DFT results

When TaAs (No. 109) is calculated with PET-OMAD-S (machine-learned potential) (remark: without LO-TO splitting), the highest zone-center phonon frequency is 264 cm⁻¹. As measured, it has a highest zone-centre phonon of 260.9 cm⁻¹ (non-centrosymmetric body-centred tetragonal, single crystal, 300 K, polarized Raman scattering).
When TiCrC₂ (No. 166) is calculated with DFT-PBEsol (remark: without LO-TO splitting), the highest zone-center phonon frequency is 732 cm⁻¹.
When Na2HgI4 (P-42m) is calculated with DFT-PBEsol (remark: without LO-TO splitting), the highest zone-center phonon frequency is 165 cm⁻¹.
When hcp Hf (No. 194) is calculated with PET-OMat-S (machine-learned potential) (remark: without LO-TO splitting), the highest zone-center phonon frequency is 97 cm⁻¹.
When CaCN₂ (No. 166) (+1.5% (0001) biaxial strain, out-of-plane dimension fixed) is calculated with PET-MAD-S 1.6 (machine-learned potential) (remark: without LO-TO splitting), the highest zone-center phonon frequency is 1986 cm⁻¹. In the lab, unstrained CaCN2 (R-3m) shows a highest zone-centre phonon of 2031 cm⁻¹ (powder, IR absorption).
We ran DFT-PBEsol on AgAl (No. 166) (remark: without LO-TO splitting) and found that its highest zone-center phonon frequency is 329 cm⁻¹.
When AlBNP (P3m1) is calculated with DFT-PBE (remark: without LO-TO splitting), the highest zone-center phonon frequency is 827 cm⁻¹.
When PdRuGe (F-43m) is calculated with DFT-PBEsol (remark: without LO-TO splitting), the highest zone-center phonon frequency is 256 cm⁻¹.
When galena (PbS) (under an applied pressure of 2 GPa) is calculated with DFT-PBEsol (remark: without LO-TO splitting), the highest zone-center phonon frequency is 93 cm⁻¹. Experiment gives PbS (Fm-3m) at ambient pressure a highest zone-centre phonon of 65.04 cm⁻¹ (300 K, zone-centre TO phonon).
When VTaN2 (Imm2) is calculated with PET-OMat-S (machine-learned potential) (remark: without LO-TO splitting), the highest zone-center phonon frequency is 646 cm⁻¹.
When rock salt RbCl (No. 225) (under an applied pressure of 1 GPa) is calculated with PET-OMAD-S (machine-learned potential) (remark: without LO-TO splitting), the highest zone-center phonon frequency is 128 cm⁻¹. In experiments on RbCl (Fm-3m), the highest zone-centre phonon is 118 cm⁻¹ (film, far-infrared transmission).
We ran DFT-PBEsol on MgGeN₂ (No. 156) (+1.6% isotropic strain within the (0001) plane) (remark: without LO-TO splitting) and found that its highest zone-center phonon frequency is 801 cm⁻¹.
We ran DFT-PBE on 3C-SiC (under an applied pressure of 2 GPa) (remark: without LO-TO splitting) and found that its highest zone-center phonon frequency is 783 cm⁻¹. In the lab, SiC (3C (zinc blende), F-43m) at ambient pressure shows a highest zone-centre phonon of 797.5 cm⁻¹ (292 K, FTIR reflectance).
We ran MACE-MPA-0 (machine-learned potential) on InAlO₃ (No. 160) (remark: without LO-TO splitting) and found that its highest zone-center phonon frequency is 620 cm⁻¹.
When NiCoSi₂ (No. 123) is calculated with DFT-PBEsol (remark: without LO-TO splitting), the highest zone-center phonon frequency is 394 cm⁻¹.
We ran DFT-r2SCAN on W₂Mo (No. 139) (remark: without LO-TO splitting) and found that its highest zone-center phonon frequency is 256 cm⁻¹.
When NaZnP (F-43m) is calculated with DFT-r2SCAN (remark: without LO-TO splitting), the highest zone-center phonon frequency is 302 cm⁻¹.
We ran DFT-PBEsol on ordered Sc₀.₅Al₀.₅N (No. 115) (+1.5% isotropic strain within the (100) plane) (remark: without LO-TO splitting) and found that its highest zone-center phonon frequency is 643 cm⁻¹.
We ran DFT-PBEsol on AgCu₂In (No. 187) (remark: without LO-TO splitting) and found that its highest zone-center phonon frequency is 270 cm⁻¹.
We ran DFT-PBEsol on Mg2SiO4 (Fd-3m) (-0.8% biaxial strain in the (001) plane) (remark: without LO-TO splitting) and found that its highest zone-center phonon frequency is 820 cm⁻¹. In experiments on unstrained Mg2SiO4 (Fd-3m), the highest zone-centre phonon is 834 cm⁻¹ (Raman).
We ran PET-MAD-S 1.6 (machine-learned potential) on ordered Hf₀.₅Ti₀.₅N (No. 160) (remark: without LO-TO splitting) and found that its highest zone-center phonon frequency is 531 cm⁻¹.
When TaVN (P3m1) is calculated with DFT-PBEsol (remark: without LO-TO splitting), the highest zone-center phonon frequency is 590 cm⁻¹.
When TaWMo₂ (No. 225) is calculated with DFT-r2SCAN (remark: without LO-TO splitting), the highest zone-center phonon frequency is 238 cm⁻¹.
We ran PET-OMAD-S (machine-learned potential) on scheelite-type CaWO₄ (remark: without LO-TO splitting) and found that its highest zone-center phonon frequency is 897 cm⁻¹. In experiments on it, the highest zone-centre phonon is 912 cm⁻¹ (scheelite, single crystal, Raman, Ag mode).